Simulation summary

Compound; Space group; Case; Functional; Remark; Result; expt.
Ti₅RuFe₄; P4/mmm, No. 123; +0.8% uniaxial strain along [110]; r2SCAN; -; average transverse strain -0.223 %; -
Sc₃Pd₂Hg; P4/mmm, No. 123; -; PBEsol+DMFT; -; "largest persistent d-electron local moment in the paramagnet 0.000 μ_B; largest unscreened (instantaneous) d-shell local moment 0.742 μ_B; ratio of the quasiparticle effective mass to the band mass 1.005"; -
VAu; P4/mmm; -1.5% uniaxial strain along [001]; r2SCAN; doubtful; "mean density of states in a window of roughly ±0.2 eV centred on EF 1.247 states/eV per atom; uniaxial tensile stress (negative in compression) -0.754 GPa"; -
ordered Rb₀.₅K₀.₅C; Cc, No. 9; -; HSE06; -; energy relative to the ordered Pmmn structure 20.10 meV atom⁻¹; -
Ba₄As₂O; I4mm, No. 107; -; PBEsol; -; formation energy from the elements -1.57 eV/atom; -
ordered Sn₀.₅Ge₀.₅; P6₃/mmc, No. 194; -; MS2; doubtful: it includes the strain energy of another functional's geometry; formation energy from the elements 0.16 eV/atom; -
Hf₅Ga₂C₃; R-3m, No. 166; +1.6% biaxial strain in the (10-10) plane; PBEsol; -; "mean density of states in a window of roughly ±0.2 eV centred on EF 0.259 states/eV per atom; strain energy per atom 8.351 meV atom⁻¹; mean biaxial stress (tension positive) 5.385 GPa"; -
K₂Ga₂As₃; P2₁/c, No. 14; +2.25% uniaxial strain along [100], other dimensions held; PBEsol; -; "mh* (harmonic average over directions) 0.354 m₀; strain energy per atom 2.747 meV atom⁻¹; uniaxial tensile stress (negative in compression) 1.496 GPa"; -
TiVSn2S8; P-3m1; -3.6% biaxial strain in the (0001) plane, other dimensions held; rVV10; -; magnetic moment 0.08 Bohr magnetons per atom; -
Pu2Co; P-62m; -; PBEsol; -; "length of lattice vector a 6.928 angstrom; unit-cell parameter c 4.177 angstrom; mass density 15.70 g/cm3; mean nearest-neighbour distance 2.681 angstrom"; a = 7.902, c = 3.549 Å (Fe2P (C22) type, Pu-rich limit), density 14 g/cm³ (Fe2P type, X-ray)
CsCaSbCl₆; P312, No. 149; -; HSE06+BSE; -; "binding energy E_bind of the lowest momentum-direct exciton 1.218 eV; lowest optically allowed excitonic transition energy 3.243 eV; n(589 nm) with excitonic effects 1.973"; -
SrBi₂O₆; P-31m, No. 162; -; r2SCAN; -; volume per atom 16.1 Å³ per atom; volume 15.77 Å³/atom (diffraction)
In; I4/mmm; +3% uniaxial strain along [001]; AM05; -; theoretical energy gap 0.00 eV; unstrained In (I4/mmm): band gap 0 eV (a metal, no gap)
NbRe₂Se₂Te₄; P3m1, No. 156; -; rVV10; -; volume per atom 26.0 Å³ per atom; -
PbSnO₃; R-3, No. 148; -; HSE06; doubtful: it relaxed to a cell whose proportions differ from the given one's by over 8%; theoretical energy gap 4.50 eV; PbSnO3 (Fd-3m): band gap 2.8 eV (powder, UV-vis diffuse reflectance)
CrAl; P4/nmm, No. 129; -; HSE06; -; formation energy from the elements 0.36 eV/atom; -